We ran r²SCAN on WRh₆Sn (P4/mmm, #123) and found that its density of states within about 0.2 eV of the Fermi level is 0.572 states/eV per atom.
When Al4SiC4 (P63mc) (+1% uniaxial strain along [1-100]) is calculated with PBE0, the calculated band gap is 2.6 eV. In the lab, unstrained Al4SiC4 (hexagonal wurtzite-type Al4SiC4, P63mc) shows a band gap of 2.5 eV (phase modulated spectroscopic ellipsometry).